Q: What does GW (G0W0 from PBE) give for orthorhombic O3 Sr1 Ti1 [Amm2] (in the unit cell of BaTiO3)?
A: The calculated Eg is 4.10 eV.
In experiments on unstrained O3 Sr1 Ti1 (Pm-3m), the band gap is 3.2 eV (bulk).

Task: estimate the LAK result for orthorhombic ordered Ba0.5Sr0.5ZrO3 [Pmm2] (+1.5% biaxial strain parallel to (001), zero out-of-plane strain) (remark: doubtful).
Answer: hole effective mass (harmonic mean over directions) 1.431 m_0

Task: estimate the DFT (r2SCAN) result for TaMoIrCo5 [Amm2] (+2% biaxial strain in the (001) plane) (remark: doubtful).
Answer: total magnetic moment per atom 0.47 Bohr magnetons per atom

Task: estimate the PET-OMat-S+D3(BJ) (machine-learned potential) result for orthorhombic Al2 As6 In5 P1 [Imm2].
Answer: bulk modulus K 60 GPa

Task: estimate the DFT (r2SCAN) result for orthorhombic Mg1 O5 Zr2 [Cmcm] (remark: doubtful).
Answer: hole effective mass (harmonic mean over directions) 1.200 m_0

Task: estimate the DFT-PBEsol result for cristobalite-type BAsO4 (biaxially strained by +3% in the (110) plane).
Answer: average volume per atom 12.1 A^3/atom
In the lab, unstrained BAsO4 (I-4) shows a volume of 11.26 Å³/atom (diffraction).

Task: estimate the r2SCAN+rVV10 result for hexagonal Re1 S2 Te2 V1 [P-6m2].
Answer: total magnetic moment per atom 0.19 Bohr magnetons per atom

Task: estimate the DFT-PBE result for a free-standing 2D crystal of S2 W1 (remark: without LO-TO splitting).
Answer: highest Γ-point phonon frequency 426 cm^-1

Q: What does DFT-PBEsol give for CaMg2Sb2 [P-3m1] (on the lattice of CaMg2Bi2)?
A: The C13 is 15.94 GPa, the C33 is 58.55 GPa, the C44 is 24.53 GPa, the Voigt-Reuss-Hill Poisson ratio ν_VRH is 0.209, the longitudinal sound speed in the polycrystalline material is 4.199 km s⁻¹ and the transverse acoustic velocity vT in polycrystalline form is 2.546 km s⁻¹.
In the lab, unstrained CaMg2Sb2 (P-3m1) shows a longitudinal speed of sound of 4.33 km/s (polycrystal) and a transverse speed of sound of 2.716 km/s (polycrystal).

Q: What does PBE+D3(BJ) give for trigonal ordered Hf0.5Zr0.5Cl3 [P312]?
A: The lattice constant a is 6.038 Å, the unit cell dimension c is 6.038 Å, the mass density is 4.201 g/cm³, the nearest-neighbor distance averaged over all atoms is 2.506 Å, the smallest first-neighbour distance of chlorine is 2.501 Å and the longest Cl bond length in the first coordination shell is 2.544 Å.

Task: estimate the r2SCAN+rVV10 result for orthorhombic ordered InCl0.5I0.5 [Amm2].
Answer: average volume per atom 32.7 A^3/atom

Q: What does DFT-PBEsol give for monoclinic ordered Hf0.25Zr0.5Ti0.25O2 [P2] (at a pressure of 6 GPa)?
A: The longest O bond length in the first coordination shell is 2.138 Å and the volumetric strain is -3.045 %.

Q: What does PW91 give for hexagonal Si3 Ti3 V2 [P63/mcm] (biaxially strained by +3% in the (10-10) plane)?
A: The calculated Eg is 0.00 eV.

Task: estimate the PW91 result for InGaAs2 [P3m1].
Answer: E_form -0.26 eV per atom

Task: estimate the r2SCAN+rVV10 result for tetragonal Cd1 O2 Sn1 [P4mm].
Answer: calculated Eg 0.59 eV

Task: estimate the PET-MAD-S 1.6 (machine-learned potential) result for monoclinic Hg1 Mg5 S1 Se3 Te2 [Cm] (biaxially strained by -2.4% in the (100) plane).
Answer: average volume per atom 27.9 A^3/atom

Task: estimate the DFT-PBEsol result for cubic Mo1 Ni1 Si1 [F-43m].
Answer: Debye characteristic temperature from elastic data 351.1 K

Task: estimate the HSE06@PBE result for tetragonal F4 Sn1 [I4/mmm] (biaxially strained by -1.6% in the (001) plane).
Answer: calculated smallest valence-to-conduction band gap at the same k-point 5.777 eV

Q: What does DFT-PBEsol give for orthorhombic Cr2 I2 O1 Te1 [Pmm2]?
A: The density of electronic states g(E) within roughly 0.2 eV on either side of the Fermi level is 0.542 states/eV per atom, the near-EF spin polarization is 88.66 % and the largest single-site spin moment (m_max) is 3.780 μ_B.

Q: What does hybrid DFT (HSE06) give for Cd6S3Se2Te [P3m1]?
A: The calculated Eg is 0.71 eV.

Q: What does WC give for hexagonal S4 V3 [P63/m] (under uniaxial strain of +0.8% in the [11-20] direction)?
A: The calculated Eg is 0.00 eV.

Task: estimate the HSE06@PBE result for rhombohedral Hf1 Mg2 O6 Si1 [R3] (under uniaxial strain of +2.4% in the [0001] direction).
Answer: calculated Eg 6.57 eV

Q: What does DFT (LDA) give for CoAgTe4 [P2/m] (-0.75% biaxial strain in the (001) plane)?
A: The density of electronic states g(E) within roughly 0.2 eV on either side of the Fermi level is 0.596 states/eV per atom.

Q: What does DFT (LDA) give for hexagonal ordered Hf0.5Zr0.5 [P-6m2] (biaxially strained by +2% in the (0001) plane) (remark: without LO-TO splitting)?
A: The highest Γ-point phonon frequency is 148 cm^-1.